| Formula | Space group | System | Functional | Remark | Result | measured |
|---|---|---|---|---|---|---|
| Zn3GaN4 | P-43m | - | PBEsol | - | formation energy from the elements 0.26 eV/atom | - |
| Hf₂Pb | Cmcm, orthorhombic | at the lattice parameters of Ti₂Pb | PBEsol | without LO-TO splitting | maximum zone-center phonon frequency (no LO-TO splitting) 206 cm-1 | - |
| BaCaBeSb2 | Cmc21 | - | HSE06 | - | mean atomic volume 29.9 Å3/atom | - |
| ZrTiPd | P4/nmm, tetragonal | ε_biax = +1.6% in the (001) plane | EAM (force field) | doubtful: it relaxed to a cell whose proportions differ from the given one's by over 8%; without LO-TO splitting | maximum zone-center phonon frequency (no LO-TO splitting) 234 cm-1 | - |
| InGa₂Al₃Sb₆ | P3m1, trigonal | ε_biax = -2% in the (11-20) plane | HSE06 | - | calculated band gap 0.72 eV | - |
| B6P2AsSb3 | P3m1 | -1.6% biaxial strain in the (10-10) plane | HISS | - | calculated band gap 0.60 eV | - |
| BaSrPt₂Ga₂ | P-3m1, trigonal | - | MACE-MPA-0 (machine-learned potential) | - | K0 52 GPa | - |
| Cd₂SnO₄ | Pbam, orthorhombic | under uniaxial strain of +2.25% in the [001] direction, other dimensions fixed | r²SCAN | - | ⟨dNN⟩ 2.137 Å; shortest O–X distance (X in the first shell) 2.051 Å; distance from oxygen to the furthest atom in its first coordination sphere 2.462 Å | - |
| InS | P-6m2, hexagonal | - | rVV10 | without LO-TO splitting | maximum zone-center phonon frequency (no LO-TO splitting) 277 cm-1 | InS (Pnnm): highest zone-centre phonon = 317.6 cm⁻¹ (single crystal, 300 K, Raman scattering) |
| CdB₂GeO₆ | R-3, rhombohedral | - | PET-OMAD-S (machine-learned potential) | without LO-TO splitting | maximum zone-center phonon frequency (no LO-TO splitting) 1218 cm-1 | - |
| ZnSc₂In | Pmmm, orthorhombic | - | r²SCAN | without LO-TO splitting | maximum zone-center phonon frequency (no LO-TO splitting) 228 cm-1 | - |
| ordered Hf₀.₅Zr₀.₅C | P4/mmm, tetragonal | - | r2SCAN+rVV10 | - | DOS near EF (about ±0.4 eV) 0.128 states/eV per atom | - |